With rev-vdW-DF2, we obtain for ReSSe in P6$_{3}$mc, hexagonal a volume of 18.5 Å³/atom.

With WC, we obtain for CdBe$_{2}$Ge$_{2}$ in P4/nmm, tetragonal (remark: doubtful: it includes the strain energy of another functional's geometry) a formation energy of 0.25 eV/atom.

With DFT-r2SCAN, we obtain for Ga4S3Te3 in Immm (at 2 GPa) a density of states within about 0.2 eV of the Fermi level of 0.376 states/eV per atom.

Calculations on Sr2N in R-3m (+2.4% uniaxial strain along [0001], other dimensions held) with PW91 yield a density of states within about 0.2 eV of the Fermi level of 0.316 states/eV per atom, a mean Fermi velocity of 4.767 10⁵ m/s, an energy relative to the unstrained cell of 1.933 meV/atom and a uniaxial stress, positive in tension of 0.929 GPa.

Calculations on Cd$_{3}$BN$_{3}$ in P4/mmm, tetragonal (ε_[100] = +2%, uniaxial) with DFT-PBEsol yield a lattice constant c of 8.433 Å, a density of 6.974 g/cm³, a mean distance to the nearest neighbour of 1.889 Å, a shortest distance from B to its first shell of neighbours of 1.357 Å, a longest distance from B to its first shell of neighbours of 1.357 Å and a mean transverse strain of -0.630 %.

Calculations on YScIn$_{2}$N$_{4}$ in P2/m, monoclinic with revPBE yield a theoretical band gap of 1.94 eV.

Calculations on Ta5P6 in P63/mcm (+2.25% biaxial strain in the (10-10) plane, other dimensions held) with DFT-PBEsol yield a density of states within about 0.4 eV of the Fermi level of 0.432 states/eV per atom, an energy relative to the unstrained cell of 15.68 meV/atom and a mean in-plane stress, positive in tension of 6.626 GPa.

Calculations on 1T-HfS$_{2}$ in P$\bar{3}$m1, trigonal (+1.5% (0001) biaxial strain) with PBE+D3(BJ) yield a strain normal to the (0001) plane of -0.619 %.

With DFT-r2SCAN, we obtain for LiCrS$_{2}$ in P$\bar{3}$m1, trigonal (fixed LiTiS$_{2}$ cell) a net magnetic moment of 0.75 μB/atom.

With DFT-PBEsol, we obtain for a sheet of InGaSe2 (remark: doubtful) a hole mass (harmonic mean over directions) of 4.258 m_e.

Calculations on Cd5HgSe6 in P3m1 with LAK yield a theoretical smallest direct gap of 0.908 eV.

Calculations on β-Sn$_{3}$N$_{4}$ in P6$_{3}$/m, hexagonal with DFT (LDA) yield a hole mass (harmonic mean over directions) of 3.508 m_e, a shear modulus (Hill average) of 43.77 GPa, a Young's modulus (Hill average) of 118.0 GPa, an elastic constant C11 of 178.4 GPa and an elastic constant C12 of 120.2 GPa. Experiment gives Sn3N4 (γ, spinel, Fd-3m) a shear modulus of 64 GPa (nanoindentation).

Calculations on NdNi8SiP4 in Pmmn with DFT-PBE yield a volume of 12.7 Å³/atom.

With DFT-r2SCAN, we obtain for Ta$_{5}$W$_{2}$C$_{7}$ in R$\bar{3}$m, rhombohedral (under 5 GPa pressure) a theoretical band gap of 0.00 eV.

With PET-MAD-S 1.6 (machine-learned potential), we obtain for Cd$_{6}$S$_{2}$Se$_{3}$Te in P3m1, trigonal a volume of 28.6 Å³/atom.

Calculations on KCuH$_{2}$O$_{2}$ in C2, monoclinic with PBE+U+D3(BJ) yield a theoretical smallest direct gap of 3.076 eV.

Calculations on SrMnS$_{3}$ in P6$_{3}$mc, hexagonal with DFT-PBE (remark: doubtful) yield a density of states within about 0.2 eV of the Fermi level of 0.183 states/eV per atom and a spin polarisation near the Fermi level of -32.50 %.

With DFT-PBE, we obtain for LiNbCl$_{6}$ in R$\bar{3}$, rhombohedral a mean electron effective mass of 1.74 m_e.

With DFT-PBEsol, we obtain for Y$_{3}$AlO$_{6}$ in Cm, monoclinic (-1.2% (001) biaxial strain) a lattice constant a of 13.04 Å, a lattice constant b of 3.415 Å, a lattice constant c of 6.131 Å, a density of 4.743 g/cm³, a mean distance to the nearest neighbour of 2.006 Å and a shortest distance from Y to its first shell of neighbours of 2.111 Å.

Calculations on MoNbTi2O8 in C2/m (at 8 GPa) with optB88-vdW yield a net magnetic moment of 0.16 μB/atom.

With DFT-PBEsol, we obtain for Ba$_{4}$Ti$_{3}$O$_{10}$ in Cmce, orthorhombic (ε_[010] = -1.2%, uniaxial) a mean electron effective mass of 0.66 m_e.

Calculations on PdRuSi in P$\bar{6}$2m, hexagonal with PET-OMat-S (machine-learned potential) yield an elastic constant C44 of 107.5 GPa, a Poisson's ratio (Hill average) of 0.379, a longitudinal speed of sound in a polycrystal of 5.424 km/s, a transverse speed of sound in a polycrystal of 2.394 km/s and an elastic Debye temperature of 332.5 K.

With SevenNet-l3i5 (machine-learned potential), we obtain for TiMo$_{3}$N$_{4}$ in P$\bar{3}$m1, trigonal (+2% (0001) biaxial strain) a volume of 10.5 Å³/atom.

With PET-MAD-S 1.6 (machine-learned potential), we obtain for Zr3Hf2S10 in I4/mmm (at 1.5 GPa) a volume of 19.8 Å³/atom.

Calculations on In2Al3NP4 in Cm (-2% biaxial strain in the (010) plane) with DFT-PBEsol yield a lattice constant a of 12.64 Å, a lattice constant b of 3.844 Å, a lattice constant c of 9.266 Å, a density of 3.853 g/cm³, a mean distance to the nearest neighbour of 2.244 Å and a shortest distance from N to its first shell of neighbours of 2.062 Å.

Calculations on AgCu2Al in P3m1 with DFT-PBEsol yield a theoretical band gap of 0.00 eV.

With DFT-PBE, we obtain for ordered PbS$_{0.75}$Se$_{0.25}$ in Cmmm, orthorhombic (+1.5% (001) biaxial strain) an energy relative to the unstrained cell of 3.643 meV/atom and a mean in-plane stress, positive in tension of 1.369 GPa.

With PBE+U, we obtain for MnSiO3 in C2/c a volume of 12.1 Å³/atom. In the lab, MnSiO3 (P-1) shows a volume of 11.60 Å³/atom (diffraction).

Calculations on La$_{2}$ScAlO$_{6}$ in P4/mmm, tetragonal with DFT-PBEsol yield a bulk modulus of 186 GPa.

With DFT (LDA), we obtain for purple plague (AuAl2) in Fm-3m (+1% uniaxial strain along [111]) a volume of 17.7 Å³/atom. Measurements on unstrained AuAl2 (Fm-3m) find a volume of 18.00 Å³/atom (diffraction).

Calculations on ordered Zr$_{0.5}$Ti$_{0.5}$Si$_{2}$ in Amm2, orthorhombic (under 8 GPa pressure) with DFT-PBEsol yield a density of states within about 0.2 eV of the Fermi level of 0.222 states/eV per atom.

With DFT-PBEsol, we obtain for Ta3NbV2N6 in P321 (-1.6% biaxial strain in the (0001) plane) a volume of 10.3 Å³/atom.